According to GFN1-xTB (tight binding), hexagonal-diamond Ge in P63/mmc (remark: without LO-TO splitting) has a highest zone-center phonon frequency of 231 cm⁻¹. Measurements on it find a highest zone-centre phonon of 299 cm⁻¹ (4-layer polytype, powder, Raman).
At the HSE06 level, Ta<sub>4</sub>C<sub>3</sub>Si in Pmm2 (remark: without LO-TO splitting) shows a highest zone-center phonon frequency of 642 cm⁻¹.
According to PET-OMAD-S+D3(BJ) (machine-learned potential), bismuth selenide iodide (BiSeI) in P6<sub>3</sub>mc (remark: without LO-TO splitting) has a highest zone-center phonon frequency of 179 cm⁻¹. Experimentally, BiSeI (Pnma) has a highest zone-centre phonon of 181 cm⁻¹ (film, Raman).
At the PET-OMat-S (machine-learned potential) level, Sc<sub>2</sub>NbZn in P4/mmm (-3.6% biaxial strain parallel to (100), zero out-of-plane strain) (remark: without LO-TO splitting) shows a highest zone-center phonon frequency of 257 cm⁻¹.
At the r2SCAN level, WCo<sub>4</sub>Al<sub>3</sub> in I4/mmm (constrained to the WRu<sub>4</sub>Al<sub>3</sub> lattice) (remark: without LO-TO splitting) shows a highest zone-center phonon frequency of 309 cm⁻¹.
According to PET-OMat-S (machine-learned potential), Hf2ZnN in R-3m (+2.4% biaxial strain in the (0001) plane) (remark: without LO-TO splitting) has a highest zone-center phonon frequency of 492 cm⁻¹.
According to r2SCAN, ScGa<sub>4</sub>AlN<sub>6</sub> in P3m1 (remark: without LO-TO splitting) has a highest zone-center phonon frequency of 804 cm⁻¹.
At the PBEsol level, Ti2MnB2 in Cmmm (remark: without LO-TO splitting) shows a highest zone-center phonon frequency of 811 cm⁻¹.
According to r2SCAN, Mg<sub>3</sub>Zn<sub>2</sub>Se<sub>2</sub>Te<sub>3</sub> in R3m (remark: without LO-TO splitting) has a highest zone-center phonon frequency of 321 cm⁻¹.
At the HISS level, gamma-CuTi-type TiAg (sheared by +3.6% between the [100] and [001] axes) (remark: without LO-TO splitting) shows a highest zone-center phonon frequency of 329 cm⁻¹.
According to PBEsol, CdGeAsSb in Cc (remark: without LO-TO splitting) has a highest zone-center phonon frequency of 251 cm⁻¹.
According to vdW-DF2, Zn2Si in Fm-3m (remark: without LO-TO splitting) has a highest zone-center phonon frequency of 142 cm⁻¹.